Calculated properties

[r²SCAN+rVV10] rock-salt zinc(II) oxide (Fm-3m, No. 225): calculated min. direct gap = 2.962 eV; vs experimental value: ZnO (P63mc): band gap 3.3 eV (298 K)
[DFT (PBEsol)] nickel dioxide (R-3m, No. 166): calculated min. direct gap = 1.104 eV
[r2SCAN meta-GGA] hafnium mononitride (P63/mmc, No. 194): average volume per atom = 11.5 A^3/atom; vs experimental value: HfN (Fm-3m): volume 11.53 Å³/atom (diffraction)
[DFT (PBEsol)] NiPtSi2 (Pmn21, No. 31), in the unit cell of PtPdSi2: calculated energy gap = 0.00 eV
[MACE-MPA-0 (machine-learned potential)] AlIr2Mg (Fm-3m, No. 225): average volume per atom = 14.3 A^3/atom
[DFT (PBE)] Ba2Cu3As2O2 (I4/mmm) (remark: doubtful: it includes the strain energy of another functional's geometry): ΔEf = -1.04 eV atom⁻¹
[DFT-LDA] EuAl2Si2 (P-3m1) (remark: doubtful): DOS near EF (about ±0.2 eV) = 0.230 states/eV per atom, spin polarization near the Fermi level = 31.62 %
[DFT (PBE)] Zr6Fe7In16 (I4/mmm): average volume per atom = 19.9 A^3/atom
[DFT (PBE)] rock-salt gallium(II) telluride (Fm-3m, No. 225): ρ_calc = 6.380 g/cm³, mean nearest-neighbour (NN) spacing = 2.950 angstrom, unit-cell edge length a = 5.901 angstrom, ⟨dNN⟩ (Te site, 6-fold coordination) = 2.950 angstrom; vs experimental value: GaTe (monoclinic, C2/m): density 5.44 g/cm³
[DFT (PBEsol)] Zr3Pb2CaO9 (P4mm, No. 99), (001) in-plane biaxial strain of -1%: unit-cell edge length a = 4.047 angstrom, unit cell dimension c = 12.98 angstrom, ρ_calc = 6.809 g/cm³, mean nearest-neighbour (NN) spacing = 2.107 angstrom, min. Ca–1NN distance = 2.385 angstrom, longest center-to-vertex distance in the Ca coordination polyhedron = 2.385 angstrom
[DFT (PBEsol)] WMnSrBaO6 (F-43m, No. 216), at p = 12 GPa (remark: doubtful: the run may have ended in a false, metastable or unconverged electronic or spin state): average volume per atom = 11.7 A^3/atom
[DFT (PBE)] BiLiSe2 (R-3m, No. 166): calculated min. direct gap = 1.010 eV
[DFT (PBEsol)] ordered Ga1.5Al0.5O3 (Cm, No. 8), (001) in-plane biaxial strain of -1.5%: average electron effective mass = 0.28 m₀
[EAM (force field)] Fe2Co2Pt (R3m): lowest optical phonon frequency at Γ (imaginary shown as negative) = 51.88 cm⁻¹
[DFT (PBE)] AgCuCd2 (P4/mmm): calculated energy gap = 0.00 eV
[r2SCAN meta-GGA] La2RuAlO6 (P4/mmm) (remark: doubtful): highest spin moment of any atom = 0.757 Bohr magnetons
[optB86b-vdW] ordered Si0.5Ge0.5 (P63/mmc, No. 194) (remark: doubtful): ⟨vF⟩ = 10.93 10⁵ m/s
[DFT (PBE)] Ti3Se5S, isolated sheet, biaxially strained in plane by +0.5%: DOS near EF (about ±0.2 eV) = 0.237 states/eV per atom, strain energy = 0.163 meV/atom, average in-plane stress (tensile positive) = 0.413 N/m
[PET-OMat-S (machine-learned potential)] Pd2Co2SiGe (P3m1, No. 156), -1.5% axial strain in the [0001] direction (remark: doubtful: it relaxed to a cell whose proportions differ from the given one's by over 8%): average volume per atom = 13.5 A^3/atom
[PBEsol+D3(BJ)] Cu2CsI3 (Cmcm, No. 63): average electron effective mass = 0.27 m₀
[DFT-LDA] MoSSe (P-6m2, No. 187): average electron effective mass = 0.63 m₀
[DFT (PBEsol)] CSiO4 (F-43m, No. 216) (remark: doubtful): direction-averaged hole mass mh (harmonic mean) = 1.411 m₀
[rVV10] ordered W0.5Mo0.5O3 (Pm, No. 6), (001) in-plane biaxial strain of -1.5%: average in-plane normal stress (+ tensile, − compressive) = -4.465 GPa
[DFT-LDA] Pb3P2As4I4 (P3m1, No. 156) (remark: doubtful): DOS near EF (about ±0.4 eV) = 0.549 states/eV per atom